Calculated properties

BeSe in P42/mnm, +2% uniaxial strain along [001] by GFN1-xTB (tight binding) -> lowest optical phonon at the zone centre (negative if imaginary) 56.33 cm⁻¹
ZrTi2CuIn2 in I4/mmm by MACE-MPA-0 (machine-learned potential) -> formation energy -0.16 eV/atom
Zr3VCo2 in Fmm2 by MACE-MPA-0 (machine-learned potential) -> formation energy -0.16 eV/atom
orthorhombic Cu3Au3Ti2ZrHf3 in Cmm2, +1.2% uniaxial strain along [001] by CHGNet 0.3.0 (machine-learned potential) -> energy relative to the unstrained cell 0.387 meV/atom, uniaxial stress, positive in tension 0.561 GPa
monoclinic Al6Cu in C2/m by r2SCAN+SOC -> density of states within about 0.2 eV of the Fermi level 0.353 states/eV per atom
rhombohedral ScBiSbInO6 in R3 by r2SCAN -> lattice constant a 5.872 Å, lattice constant c 14.98 Å, density 6.532 g/cm³, mean distance to the nearest neighbour 2.042 Å, shortest distance from In to its first shell of neighbours 2.116 Å, longest distance from In to its first shell of neighbours 2.247 Å
tetragonal BeCN2 in I-4m2 by TPSS -> calculated band gap 3.81 eV
orthorhombic MoPAs in Cmc21 by vdW-DF3-opt2 (remark: doubtful: it includes the strain energy of another functional's geometry) -> formation energy -0.43 eV/atom
perovskite InBiO3 in Pna21, +1% biaxial strain in the (010) plane by PET-OMat-S (machine-learned potential) (remark: without LO-TO splitting) -> highest zone-center phonon frequency 543 cm-1
monoclinic CdPb3Se4 in C2/m by HSE06 -> calculated band gap 1.23 eV
rhombohedral In2Ti2N in R-3m by OFR2 -> density of states within about 0.2 eV of the Fermi level 0.541 states/eV per atom
monoclinic Pb3Sr2BaSe4S2 in C2 by r2SCAN -> hole mass (harmonic mean over directions) 0.384 m_e, highest zone-centre vibration of the computed cell 204.8 cm⁻¹, energy of mixing from BaSr2Pb3S6 and BaSr2Pb3Se6 in the C2/m structure 6.914 meV/atom
monoclinic Sb3GaS4Te2 in Cm by HSE06 -> density of states within about 0.2 eV of the Fermi level 0.227 states/eV per atom
Ca2In4S7O in R3m by PBEsol (remark: doubtful) -> static dielectric constant 13.8
rhombohedral CrRbF6 in R-3, -3.6% biaxial strain in the (0001) plane by HSE06 -> lowest optical phonon at the zone centre (negative if imaginary) -249.4 cm⁻¹
AuCuCl6 in R-3 by r2SCAN -> volume 22.4 Å³/atom
monoclinic Ca2N2H in C2/c by r2SCAN -> density 2.452 g/cm³, mean distance to the nearest neighbour 1.899 Å, lattice constant a 12.38 Å, lattice constant b 4.079 Å, lattice constant c 6.151 Å, β of the conventional cell 107.7 °
tetragonal In2HgSe4 in P-42m by mBEEF -> volume 30.3 Å³/atom; vs experiment: In2HgSe4 (I-4): volume 28.00 Å³/atom (diffraction)
orthorhombic Al2NP in Pmm2 by optB86b-vdW -> density of states within about 0.4 eV of the Fermi level 0.056 states/eV per atom
orthorhombic GaZr5 in Cmmm by r2SCAN -> formation energy -0.21 eV/atom
rhombohedral In5N2AsSb2 in R3m by PBEsol (remark: without LO-TO splitting) -> highest zone-center phonon frequency 505 cm-1
hexagonal AuLuGe in P63mc, -2% uniaxial strain along [1-100] by PET-OMAD-S (machine-learned potential) -> energy relative to the unstrained cell 2.660 meV/atom, uniaxial stress, positive in tension -2.233 GPa
tetragonal Hf3Ba4O10 in I4/mmm by r2SCAN+D3(BJ) -> formation energy -3.61 eV/atom
trigonal Pt2NbS5Se in P3m1 by GFN1-xTB (tight binding) (remark: doubtful: it relaxed to a cell whose proportions differ from the given one's by over 8%) -> density of states within about 0.2 eV of the Fermi level 0.687 states/eV per atom